{"compound": "TaNiIr2", "space_group": "Pmma", "method": "r²SCAN", "calculated E_g [eV]": 0.00}
{"compound": "tetragonal I2 K4 Te1", "space_group": "No. 91", "method": "r²SCAN+rVV10", "magnetic moment per atom [μB per atom]": 0.00}
{"compound": "hexagonal Cd2 Sr1", "space_group": "No. 191", "method": "r²SCAN", "enthalpy of formation [eV atom⁻¹]": -0.36}
{"compound": "orthorhombic Mn1 Np2 O6", "space_group": "No. 71", "method": "r²SCAN+U", "volume [Å³ per atom]": 12.3}
{"compound": "trigonal Mg2 P2 Zn1", "space_group": "No. 164", "system": "gap: HSE06, wavelength: 589, thickness: 500", "method": "an independent-particle absorption spectrum (r²SCAN, shifted to HSE06's gap)", "calculated offset of the absorption edge above E_g [eV]": 1.10, "spread of the absorption onset energy E_onset between polarisations [eV]": 0.01, "abs. coeff. (589 nm) [per μm]": 0.00, "maximum theoretical power conversion efficiency (PCE) of a solar absorber layer 500 nm thick [%]": 6.3}
{"compound": "triclinic As3 Cl2 Na1 O4", "space_group": "No. 1", "method": "r²SCANh", "volume [Å³ per atom]": 20.6}
{"compound": "orthorhombic Ag1 Al1 Se1 Te1", "space_group": "No. 24", "method": "HSEsol", "enthalpy of formation [eV atom⁻¹]": -0.59}
{"compound": "L12 TiPt3", "space_group": "Pm-3m", "system": "double counting: fixed, kelvin: 600", "method": "PBEsol+DMFT at 600 K with a fixed double counting, paramagnetic", "calculated paramagnetic-phase band gap from dynamical mean-field theory [eV]": 0.0, "DMFT mass renormalization": 1.1, "Sommerfeld coefficient γ per formula unit from DMFT [mJ/(mol K²)]": 3.0, "largest long-lived local moment along one axis in paramagnetic DMFT [μB]": 0.1, "maximum DMFT instantaneous local moment √⟨m_z²⟩ [μB]": 1.56}
{"compound": "wolframite-type MnReO₄", "method": "r²SCAN", "enthalpy of formation [eV atom⁻¹]": -1.83}
{"compound": "hexagonal Be1 U2", "space_group": "No. 191", "method": "r²SCAN", "B_0 [GPa]": 177}
{"compound": "rhombohedral Cr3 Fe3 O8", "space_group": "No. 166", "method": "r²SCAN", "density [g/cm^3]": 5.14, "E_compound − E_competing phases [meV/atom]": 15, "E_coh per atom [eV atom⁻¹]": 5.38, "D(E_F) [per eV per atom]": 0.64}
{"compound": "orthorhombic bismuth chromite (BiCrO₃)", "space_group": "No. 63", "method": "r²SCAN+U", "density [g/cm^3]": 8.63, "E_compound − E_competing phases [meV/atom]": 70, "experiment": "BiCrO3 (perovskite, C2/c): density = 8.715 g/cm³ (from unit-cell volume)"}
{"compound": "Rb2PdC2", "space_group": "P-3m1", "method": "r²SCAN+rVV10", "density [g/cm^3]": 3.87, "E_compound − E_competing phases [meV/atom]": 6, "E_coh per atom [eV atom⁻¹]": 4.32}
{"compound": "tetragonal H4 K2 Mg1", "space_group": "No. 139", "method": "r²SCAN", "shear modulus [GPa]": 19, "Young's modulus E [GPa]": 45}
{"compound": "rhombohedral As1 Mn1 Ni1", "space_group": "No. 160", "method": "r²SCAN", "density [g/cm^3]": 7.27, "E_compound − E_competing phases [meV/atom]": 43, "E_coh per atom [eV atom⁻¹]": 3.96, "D(E_F) [per eV per atom]": 0.33}
{"compound": "orthorhombic Co1 Cu2 O3", "space_group": "No. 59", "method": "r²SCAN", "density [g/cm^3]": 6.44, "E_compound − E_competing phases [meV/atom]": 151, "E_coh per atom [eV atom⁻¹]": 4.35}
{"compound": "monoclinic gallium phosphate (GaPO₄)", "space_group": "No. 5", "system": "pH: 7", "method": "a Pourbaix diagram (r²SCAN, with tabulated energies of ions and oxides)", "ΔG_pbx (pH 7, 1.23 V) [eV atom⁻¹]": 0.11, "proportion of atoms other than O and H forming aqueous or gaseous species at 1.23 V and pH 7 [%]": 50, "volume ratio of oxygen-containing solid products to the parent phase at pH 7 and 1.23 V": 0.3}
{"compound": "orthorhombic hafnium nitride bromide (HfNBr)", "space_group": "No. 59", "method": "HSE06", "calculated minimum direct band gap [eV]": 3.23}
{"compound": "tetragonal Ag2 Li2 Sr1", "space_group": "No. 139", "method": "r²SCAN", "enthalpy of formation [eV atom⁻¹]": -0.14}
{"compound": "BaP2N4", "space_group": "P6322", "method": "r²SCAN", "ion-clamped dielectric constant (r²SCAN)": 4.37}
{"compound": "hexagonal Cl1 La2 Ni2", "space_group": "No. 187", "method": "r²SCAN+rVV10", "volume [Å³ per atom]": 23.0}
{"compound": "monoclinic Ba4 Fe2 Mn2 O9", "space_group": "No. 5", "method": "r²SCAN", "magnetic moment per atom [μB per atom]": 0.00}
{"compound": "tetragonal Al1 Sc2 Si2", "space_group": "No. 139", "method": "PBE", "magnetic moment per atom [μB per atom]": 0.00}
{"compound": "tetragonal Co2 O12 Sr3 W2", "space_group": "No. 115", "method": "r²SCAN", "volume [Å³ per atom]": 11.7}
{"compound": "hexagonal Cl3 Rb1 V1", "space_group": "No. 194", "method": "r²SCAN+U", "density [g/cm^3]": 3.08, "E_compound − E_competing phases [meV/atom]": -36}
{"compound": "trigonal Hg1 K1 Na1 Te2", "space_group": "No. 156", "method": "r²SCAN", "magnetic moment per atom [μB per atom]": 0.00}
{"compound": "monoclinic Au2 Sc1 Zr1", "space_group": "No. 6", "method": "r²SCAN", "volume [Å³ per atom]": 20.2}
{"compound": "tetragonal Ge1 Nb1 Ti1", "space_group": "No. 129", "method": "r²SCAN", "magnetic moment per atom [μB per atom]": 0.00}
{"compound": "monoclinic Ge2 S3 Se1", "space_group": "No. 5", "method": "r²SCANh", "calculated E_g [eV]": 3.26}
{"compound": "rhombohedral Ba5 Cl2 H8", "space_group": "No. 160", "method": "an optimally tuned hybrid (PBE-based, with a spin-orbit correction)", "calculated difference between the minimum direct gap and the fundamental gap with the optimally tuned hybrid functional [eV]": 1.03}
{"compound": "orthorhombic Pd3 Si1", "space_group": "No. 62", "method": "r²SCAN", "density [g/cm^3]": 9.94, "E_compound − E_competing phases [meV/atom]": -52, "E_coh per atom [eV atom⁻¹]": 4.85, "D(E_F) [per eV per atom]": 0.20, "experiment": "density = 10.118 g/cm³ (X-ray)"}
{"compound": "monoclinic Cr2 O5 Ti1", "space_group": "No. 15", "method": "r²SCAN+U", "density [g/cm^3]": 4.72, "E_compound − E_competing phases [meV/atom]": 55}